| formula | symmetry | system | theory | remark | result | experimental value |
|---|---|---|---|---|---|---|
| MgLa2N2 | I4/mmm | - | DFT (PBEsol) | - | elastic tensor component C33 134.2 GPa; elastic tensor component C44 63.63 GPa; orientationally averaged unscreened plasma frequency 3.658 eV; ħω_p,ab 2.782 eV; ħω_p,c 4.965 eV; directionally averaged resistivity–mean free path product 20.13 10⁻¹⁶ Ω m² | - |
| La3CaAu | Pm-3m | - | r2SCAN meta-GGA | - | crystal density 5.200 g/cm3; average nearest-neighbor distance 3.212 Å; cell length a 5.932 Å; average distance from the La site to its 2 nearest neighbors 2.966 Å | - |
| AlYGaSn | Pmmm | - | DFT (PBEsol) | - | bulk modulus B 72 GPa | - |
| ordered BiSbSe0.5Te2.5 | C2/m | - | HSEsol | - | calculated band gap 0.42 eV | - |
| PdIn2 | Fm-3m | - | DFT-LDA | - | cell volume per atom 20.6 Å^3/atom | - |
| RbNa2BN2 | I4/mmm | on the lattice of KNa2BN2 | r2SCAN meta-GGA | - | calculated band gap 2.94 eV | - |
| TiGeO4 | I-4m2 | superlattice period 1 + 1 | sX-LDA | - | calculated band gap 4.09 eV | - |
| KLaGe2O6 | Imm2 | - | LC-ωPBE | doubtful | calculated minimum vertical band gap 7.834 eV | - |
| ScAl5N6 | P3m1 | - | PET-MAD-S 1.6 (machine-learned potential) | - | ΔHf -1.64 eV/atom | - |
| Cu3Au3As2 | Fmmm | - | PET-MAD-S 1.6 (machine-learned potential) | - | cell volume per atom 26.0 Å^3/atom | - |
| ZrPbO4 | Cmmm | - | r2SCAN meta-GGA | - | cell volume per atom 13.5 Å^3/atom | - |
| Bi4SOSe2Cl4 | Cm | +1.5% [001] uniaxial strain | rVV10 | without LO-TO splitting | maximum zone-center phonon frequency (no LO-TO splitting) 405 cm^-1 | - |
| MgNiSb | F-43m | fixed InNiSb cell | PBEsol+DMFT | - | maximum dynamically screened moment of a d shell in the paramagnetic state 0.085 Bohr magnetons; maximum instantaneous local moment of a d shell 0.927 Bohr magnetons; effective mass enhancement 1.285 | - |
| LaCo2BGe | I4mm | - | SOGGA | - | density of states within about 0.4 eV of the Fermi energy 0.580 states/eV per atom | - |
| Mo3S4Se2 | P3m1 | - | r²SCAN+rVV10 | - | lowest zone-center optical phonon frequency (negative if imaginary) 21.46 cm^-1 | - |
| ZnLa2SiO6 | R-3 | - | DFT (PBEsol) | doubtful | hole effective mass mh* harmonically averaged over directions 1.318 mₑ | - |
| SrPdF6 | Fm-3m | biaxially strained by +3% in the (001) plane | HSEsol | without LO-TO splitting | maximum zone-center phonon frequency (no LO-TO splitting) 637 cm^-1 | - |
| titanium monosilicide | Fm-3m | - | MS-B86bl | - | cell volume per atom 16.6 Å^3/atom | - |
| rubidium hydride | R3m | fixed CsH cell | MS1 | - | calculated minimum vertical band gap 3.568 eV | unstrained RbH (Fm-3m): optical gap = 4.91 eV (at an unstated temperature, by optical transmission) |
| MoAlSi | P3_212 | - | DFT (PBEsol) | - | ΔHf -0.46 eV/atom | - |
| CaBe5As4 | P-3m1 | - | r2SCAN meta-GGA | - | hole effective mass mh* harmonically averaged over directions 0.313 mₑ | - |
| ordered K0.5Rb0.5AgO2 | Amm2 | under 5 GPa | DFT (PBEsol) | - | cell volume per atom 16.3 Å^3/atom | - |
| Sn3GeSi2 | Imm2 | - | DFT (PBEsol) | - | lowest zone-center optical phonon frequency (negative if imaginary) 43.80 cm^-1 | - |
| KNaAg2Se2 | P-3m1 | - | PET-OMAD-S (machine-learned potential) | - | cell volume per atom 24.0 Å^3/atom | - |
| Zn4SSeTe2 | P3m1 | - | SevenNet-l3i5 (machine-learned potential) | without LO-TO splitting | maximum zone-center phonon frequency (no LO-TO splitting) 287 cm^-1 | - |
| Ta3Cr | P4/mmm | biaxially strained by +1% in the (100) plane | PET-OMat-S (machine-learned potential) | - | cell volume per atom 16.8 Å^3/atom | - |
| ordered Mg0.25Cd0.75S | R3m | biaxially strained by -1.5% in the (10-10) plane | HISS | - | calculated band gap 2.95 eV | - |
| Al3InS6 | Cm | +3% biaxial strain in the (001) plane | MACE-MPA-0 (machine-learned potential) | - | cell volume per atom 27.4 Å^3/atom | - |
| Ca2CuPtN | P4/mmm | - | PET-OMat-S (machine-learned potential) | - | elastic tensor component C44 32.44 GPa; Poisson's ratio (Hill) 0.266; speed of sound (longitudinal, polycrystalline) 4.643 km/s; isotropic aggregate VS 2.621 km/s; Debye temperature from elastic constants 331.0 K | - |
| Mg6HgS6Se | R3m | - | DFT (PBEsol) | - | elastic tensor component C13 38.94 GPa; elastic tensor component C33 90.25 GPa; elastic tensor component C44 15.08 GPa; Poisson's ratio (Hill) 0.362; speed of sound (longitudinal, polycrystalline) 5.035 km/s; isotropic aggregate VS 2.343 km/s | - |
| BaRu | P6_3/mmc | - | HSE06 hybrid DFT | doubtful: it includes the strain energy of another functional's geometry | ΔHf 0.43 eV/atom | - |
| Ta4Zr2C3 | P3m1 | - | DFT (PBEsol) | without LO-TO splitting | maximum zone-center phonon frequency (no LO-TO splitting) 640 cm^-1 | - |